BiSnRb in No. 186 / r2SCAN0 / calculated largest spacing between adjacent energy levels near the Fermi level: 0.569 eV / calculated gap between the highest occupied and lowest unoccupied levels: 0.569 eV
Sr3Sn2O7 in Cmcm, Ba substituting for Sr (5-fold site), 1 in 12 / HSE / calculated largest spacing between adjacent energy levels near the Fermi level: 3.999 eV / calculated gap between the highest occupied and lowest unoccupied levels: 3.999 eV
Rb2CoS2 in Ibam, Cs substituting for Rb, 1 in 12 / GW (G0W0 from r2SCAN) (remark: not the ground state) / calculated largest spacing between adjacent energy levels near the Fermi level: 2.469 eV / calculated gap between the highest occupied and lowest unoccupied levels: 2.469 eV
ZrNaRb2OF5 in No. 107 / r²SCAN / calculated largest spacing between adjacent energy levels near the Fermi level: 5.614 eV / calculated gap between the highest occupied and lowest unoccupied levels: 5.614 eV
Cs2GeSe4 in No. 2 / MGGAC / calculated largest spacing between adjacent energy levels near the Fermi level: 2.735 eV / calculated gap between the highest occupied and lowest unoccupied levels: 2.735 eV
PdSr2TeO6 in No. 12, sodium-for-strontium substitution, 1 in every 6 substituted / HSE (remark: doubtful: a hybrid seldom loses a moment, so this one has probably kept a false state from its start) / calculated largest spacing between adjacent energy levels near the Fermi level: 2.826 eV / calculated gap between the highest occupied and lowest unoccupied levels: 0.000 eV / total magnetization of the cell: 0.000 μB / highest spin magnetic moment among all atomic sites: 0.201 μB
BeCd4Te5 in Cm, S substituting for Te (next to 1 Be), 1 in 15 / r²SCAN / calculated largest spacing between adjacent energy levels near the Fermi level: 1.334 eV / calculated gap between the highest occupied and lowest unoccupied levels: 1.334 eV
NaTlS3 in Cm, neutral Na-on-Tl antisite, 30-atom cell / GGA-PBEsol / calculated largest spacing between adjacent energy levels near the Fermi level: 1.176 eV / calculated gap between the highest occupied and lowest unoccupied levels: 1.176 eV
La3ScO6 in Amm2, N substituting for O (next to 2 Sc), 1 in 18 / HSE / calculated largest spacing between adjacent energy levels near the Fermi level: 2.290 eV / calculated gap between the highest occupied and lowest unoccupied levels: 2.290 eV / total magnetization of the cell: 1 μB / highest spin magnetic moment among all atomic sites: 0.705 μB
chalcopyrite cadmium silicon arsenide in No. 122 / HSE / calculated largest spacing between adjacent energy levels near the Fermi level: 1.439 eV / calculated gap between the highest occupied and lowest unoccupied levels: 1.439 eV [lab value: band gap 1.55 eV]
Mg3HgS4 in Cmmm, neutral S vacancy (next to 1 Hg and 5 Mg), 32-atom cell / DD-r2SCANH / calculated largest spacing between adjacent energy levels near the Fermi level: 2.190 eV / calculated gap between the highest occupied and lowest unoccupied levels: 2.190 eV
AuCs4Br3 in No. 65, neutral gold antisite on the bromine site (site 2 of 2), periodic cell with 32 atoms / HSE / calculated largest spacing between adjacent energy levels near the Fermi level: 3.772 eV / calculated gap between the highest occupied and lowest unoccupied levels: 3.772 eV
cubic SrTiO3 in Pm-3m, Se substituting for Ti, 1 in 8 / PBEsol+U+SOC (remark: doubtful: the cell's symmetry or starting geometry may have kept it from a lower structure) / calculated largest spacing between adjacent energy levels near the Fermi level: 1.111 eV / calculated gap between the highest occupied and lowest unoccupied levels: 1.111 eV [lab value: undoped SrTiO3 (cubic perovskite, Pm-3m): band gap 3.2 eV]
BiSbSeTe2 in Cm, Sn substituting for Bi (next to 3 Se and 3 Te), 1 in 6 / HSE / calculated largest spacing between adjacent energy levels near the Fermi level: 0.536 eV / calculated gap between the highest occupied and lowest unoccupied levels: 0.000 eV
Al2PSb in No. 26 / HSE / calculated largest spacing between adjacent energy levels near the Fermi level: 1.436 eV / calculated gap between the highest occupied and lowest unoccupied levels: 1.436 eV
Bi2Sb2SeTe5 in No. 12, lead-for-bismuth substitution, 1 in every 6 substituted / HSE06+D3(BJ) / calculated largest spacing between adjacent energy levels near the Fermi level: 0.395 eV / calculated gap between the highest occupied and lowest unoccupied levels: 0.000 eV